First-principles data

1. RbH [Fm-3m], on the lattice of KH: GW (G0W0 from PBE) calculated smallest direct gap 5.003 eV
2. ordered W0.5Mo0.5Se0.5Te1.5 [P-3m1, no. 164]: rev-vdW-DF2 calculated smallest direct gap 0.918 eV
3. beta-Ge3N4 [P6_3/m, no. 176]: PBE+D3(BJ) calculated smallest direct gap 1.874 eV
4. Na3AsS3 [R3c, no. 161]: PBE calculated smallest direct gap 2.364 eV
5. gamma-LiBO2: HSE06@PBE calculated smallest direct gap 9.243 eV; vs observed: LiBO2 (P21/c): optical gap 7.56 eV (vacuum-UV transmission cutoff)
6. ordered Hf0.5Ti0.5S2, two-dimensional crystal, biaxially strained in plane by +3%: HSE06 calculated smallest direct gap 1.539 eV
7. ScCu2InO4 [P-3m1, no. 164]: GW (G0W0 from PBE) calculated smallest direct gap 2.237 eV
8. cubic perovskite BaZrO3, [001] axis strained uniaxially by +0.75%: GW (G0W0 from PBEsol) calculated smallest direct gap 4.952 eV; vs observed: unstrained BaZrO3 (cubic perovskite, Pm-3m): smallest direct gap 5.3 eV (Gamma-Gamma)
9. TaNb2VO10 [Pm, no. 6], external pressure of 4.5 GPa: PBE+U calculated smallest direct gap 1.537 eV
10. ordered Na0.5Li0.5BO2 [I-4, no. 82]: HSE06@PBE calculated smallest direct gap 8.585 eV
11. WSSe, sheet, -0.8% biaxial strain in its plane: HSE06@PBE calculated smallest direct gap 2.312 eV
12. ordered In0.2Ga0.8As [Imm2, no. 44], keeping the InGa4P5 lattice: LDA calculated smallest direct gap 0.918 eV; vs observed: In0.2Ga0.8As (alloy, F-43m): band gap 1.13 eV (film, 300 K, direct; epitaxial single crystal on (100) GaAs, n = 1e17-1e18 cm-3, electroreflectance)